Crystal; Space group; System; Theory; Remark; ω_max(Γ) [cm^-1]; expt.
Ta6NiPt3; Amm2; -0.75% biaxial strain in the (100) plane; GGA-PBEsol; without LO-TO splitting; 186; -
In2AlPSb2; Cm; -; HSE; without LO-TO splitting; 410; -
PbSnS3; C2/m; on the lattice of BaSnS3; HSEsol; without LO-TO splitting; 369; -
HgZn4SSe4; R3m; +1% biaxial strain in the (10-10) plane; MACE-MPA-0 (machine-learned potential); without LO-TO splitting; 288; -
BN; Fmm2; +3.6% shear strain between [001] and [010]; GFN1-xTB (tight binding); without LO-TO splitting; 1254; unstrained BN (hexagonal, AA' stacking, P63/mmc): highest zone-centre phonon 1366 cm⁻¹ (Raman spectroscopy)
solid hydrogen peroxide (HO); P41212; at 2 GPa; MACE-MPA-0+D3(BJ) (machine-learned potential); without LO-TO splitting; 3074; -
SiSSe; Ima2; at 4 GPa; r²SCAN+D3(BJ); without LO-TO splitting; 602; -
In2Ga2Al3As7; R3m; -; PET-MAD-S 1.6 (machine-learned potential); without LO-TO splitting; 378; -
Cs3AuI2; I4/mmm; -; PET-MAD-S 1.6+D3(BJ) (machine-learned potential); without LO-TO splitting; 78; -
TaWCo4; Cmmm; -; EAM (force field); "doubtful: it relaxed to a cell whose proportions differ from the given one's by over 8%; without LO-TO splitting"; 277; -
BaPdGa; P-6m2; -; vdW-DF3-opt1; without LO-TO splitting; 179; -
MgZn3S2Se2; Fmm2; -; PET-OMat-S (machine-learned potential); without LO-TO splitting; 324; -
hexagonal diamond Si; P63/mmc; +2% biaxial strain in the (11-20) plane; PET-OMAD-S (machine-learned potential); without LO-TO splitting; 488; unstrained Si (4-layer polytype, P63/mmc): highest zone-centre phonon 516 cm⁻¹ (powder, Raman at room temperature)
SrP; Immm; -; r²SCAN; without LO-TO splitting; 430; -
TaRuN; P4/nmm; -; GGA-PBEsol; without LO-TO splitting; 582; -
NiCrF6; R-3; on the lattice of NiMoF6; r²SCAN; without LO-TO splitting; 568; -
NbS2; R-3m; at 0.5 GPa; rVV10; without LO-TO splitting; 378; NbS2 (3-layer polytype, R3m) at ambient pressure: highest zone-centre phonon 450 cm⁻¹ (Raman spectroscopy)
In6As5Sb; P3m1; -; PET-MAD-S 1.6 (machine-learned potential); without LO-TO splitting; 225; -
MoPt2Cu; Pmmm; -; PET-OMat-S (machine-learned potential); without LO-TO splitting; 208; -
Li2H6PtO6; P-3; -; MACE-MPA-0+D3(BJ) (machine-learned potential); without LO-TO splitting; 3297; -
ordered Rb0.5K0.5F; Fm-3m; -; revPBE0; without LO-TO splitting; 176; -
Ba2CrNbSO5; I4mm; -; SevenNet-0 (machine-learned potential); "not the ground state; without LO-TO splitting"; 624; -
CdI2-type HfTe2; -; at 1 GPa; HSE06+D3(BJ); without LO-TO splitting; 202; -
SrAuAs; P63/mmc; -; N12; without LO-TO splitting; 156; -